Simulation summary

1. wurtzite CdO (P63mc), +1% biaxial strain in the (11-20) plane: DFT-PBEsol lattice constant a 3.652 Å, cell parameter along the c axis 5.744 Å, ρ 6.507 g/cc, average nearest-neighbor distance ⟨dNN⟩ 2.194 Å, minimum distance from Cd to its nearest neighbors 2.194 Å, longest Cd–neighbour distance in the first coordination sphere 2.216 Å [observed: unstrained CdO (rock-salt, Fm-3m): density = 8.15 g/cm³]
2. wurtzite aluminum antimonide: HSE06@PBE calculated minimum direct band gap 1.589 eV [observed: AlSb (F-43m): smallest direct gap = 2.21 eV (298 K)]
3. MoSe2 (molybdenum diselenide), two-dimensional crystal: DFT-PBE conduction band minimum below the vacuum level 3.87 eV
4. HfZrSe2Te2 (P2/m), on the lattice of HfPtSe2Te2: rev-vdW-DF2 average nearest-neighbor distance ⟨dNN⟩ 2.714 Å, ⟨d⟩ from the Zr site to its 6 NNs 2.738 Å
5. tetragonal Pt3Au5 (P4mm, #99): DFT-PBE ρ 19.17 g/cc, average nearest-neighbor distance ⟨dNN⟩ 2.846 Å, lattice constant a 2.861 Å, cell parameter along the c axis 16.61 Å, mean first-shell distance at the Pt site 2.917 Å
6. trigonal MgZn2S2Se (P3m1, #156), (0001) in-plane biaxial strain of -1.5%: DFT-PBE (remark: without LO-TO splitting) highest Γ-point phonon frequency 352 1/cm
7. orthorhombic FePtNi2 (Pmm2, #25), uniaxial [100] strain of +0.75%: LAK density of states within about 0.4 eV of the Fermi energy 0.527 states/eV per atom, degree of spin polarisation around EF -52.56 %, max. atomic spin moment ms 3.432 μB
8. tetragonal ordered Ge0.5Sn0.5O (P4mm, #99): rev-vdW-DF2 cell volume per atom 16.0 Å^3/atom
9. hexagonal ordered NiSe0.25Te0.75 (P-6m2, #187): DFT-PBE lattice constant a 3.952 Å, cell parameter along the c axis 10.49 Å, ρ 8.151 g/cc, average nearest-neighbor distance ⟨dNN⟩ 2.604 Å
10. hexagonal Ta4GeAlC2 (P-6m2, #187): SevenNet-l3i5 (machine-learned potential) G_VRH 74.46 GPa, E_Hill 196.2 GPa, second-order elastic constant C11 265.3 GPa, second-order elastic constant C12 123.6 GPa, second-order elastic constant C13 140.1 GPa, second-order elastic constant C33 274.0 GPa
11. orthorhombic TaWN2 (Pmm2, #25): DFT (r2SCAN) lowest ω_opt(Γ) (< 0 if imaginary) 140.4 1/cm
12. rhombohedral BeZnS2 (R3m, #160), (0001) in-plane biaxial strain of +3%: DFT (LDA) electron effective mass 0.42 m_0
13. spinel Co2AlO4: DFT (r2SCAN) magnetic moment per atom 1.00 μB per atom
14. cubic perovskite lead metastannate (Pm-3m, #221), starting from the Pm-3m structure: hybrid DFT (HSE06) calculated minimum direct band gap 3.764 eV [observed: PbSnO3 (Fd-3m): band gap = 2.8 eV (powder, UV-vis diffuse reflectance)]
15. KTiOTe (Pmm2), -2% biaxial strain in the (010) plane: DFT-PBE lattice constant a 3.540 Å, length of lattice vector b 4.909 Å, cell parameter along the c axis 6.201 Å, ρ 3.554 g/cc, average nearest-neighbor distance ⟨dNN⟩ 2.339 Å, minimum distance from Ti to its nearest neighbors 1.916 Å
16. monoclinic ordered PtGe0.4Si0.6 (C2/m, #12): DFT (r2SCAN) density of states within about 0.2 eV of the Fermi energy 0.342 states/eV per atom